Calculations on LiScTiO4 in Ima2 with r2SCAN yield a mass density of 3.43 g/cm3 and a cohesive energy of the solid of 6.36 eV per atom.

With r2SCAN+rVV10, we obtain for TlF2 in P21/c a calculated energy band gap of 2.1 eV.

Calculations on LiLuO2 in P2/m with HSE06 yield a calculated energy band gap of 5.7 eV.

With r2SCAN, we obtain for LiBiGeO4 in I-4 a volume per atom of 12 Å^3/atom.

Calculations on Cr3OsO6(OH)2 in C2/m with r2SCAN yield a volume per atom of 9 Å^3/atom.

Calculations on WMo3O12 in Pm with r2SCAN yield a volume per atom of 13 Å^3/atom.

Calculations on Ca3Y2Mn4O11 in P1 with r2SCAN+U yield a mass density of 4.20 g/cm3 and an E_hull (compound itself excluded from the hull) of 104 meV atom⁻¹.

With r2SCAN+rVV10, we obtain for NiPdCl6 in R-3 a modulus of rigidity (G) of 29 GPa and a Young's modulus E of 73 GPa.

With PBE, we obtain for alpha-berlinite (aluminum orthophosphate) a calculated smallest direct gap of 5.70 eV.

With r2SCAN, we obtain for K2PdTeO5 in Imma a modulus of rigidity (G) of 49 GPa and a Young's modulus E of 126 GPa.

Calculations on TlMo3S3 in P63/m with derived from a Pourbaix diagram (r2SCAN+rVV10, with tabulated energies of ions and oxides) yield a max. ΔG_pbx per Mo atom (pH 0, −0.2 to 0.2 V) of 1.00 eV.

With r2SCAN, we obtain for Ni3PbBiS2 in R-3m a volume per atom of 18 Å^3/atom.

Calculations on SnP2S in Pmn21 with r2SCAN+rVV10 yield a mass density of 4.00 g/cm3, an E_hull (compound itself excluded from the hull) of 66 meV atom⁻¹ and a cohesive energy of the solid of 3.60 eV per atom.

With a learned potential, harmonic, on a structure that the potential relaxed and DFT didn't, we obtain for Cs2RbAlBr6 in Fm-3m a wavenumber of the lowest-lying q = 0 optical phonon computed with an ML potential (negative for an unstable mode) of -24 1/cm, a ML-potential frequency of the top Gamma-point phonon excluding the LO shift of 302 1/cm, a lowest phonon frequency at cell-doubling wavevectors from a machine-learning potential (negative if imaginary) of -22 1/cm, a largest imaginary phonon frequency from a machine-learning potential (given as negative, 0 if none) of -24 1/cm and a highest phonon wavenumber calculated with a machine-learning force field of 336 1/cm.

Calculations on NaBeAs in P-6m2 with HSEsol yield a total magnetic moment per atom of 0.0 Bohr magnetons per atom.

Calculations on Co2CrAsO6 in R3 with r2SCAN+U yield a calculated energy band gap of 2.4 eV.

Calculations on CuS in R-3m with r2SCAN yield a ΔHf of -0.2 eV per atom. Experimentally, CuS (covellite, P63/mmc) has a formation enthalpy of -53.1 kJ/mol (298.15 K).

With PBE, we obtain for C14 ScMn2 a volume per atom of 14 Å^3/atom.

Calculations on GeH2Br2 in C2/c with HSE06 yield a calculated energy band gap of 5.2 eV.

Calculations on K2MnBr6 in Fm-3m with r2SCAN+U yield a ΔHf of -1.3 eV per atom.

With r2SCAN, we obtain for Ba2Sn in Pnma a total magnetic moment per atom of 0.0 Bohr magnetons per atom.

Calculations on Rb5Pd2Cl9 in C2/m with r2SCAN yield a calculated smallest direct gap of 1.10 eV.

With HSE06, we obtain for Na4Sr2SnAs4 in P63cm a calculated energy band gap of 1.1 eV.

With r2SCAN+rVV10, we obtain for Mn3SBr2Cl3 in P1 a total magnetic moment per atom of 0.4 Bohr magnetons per atom.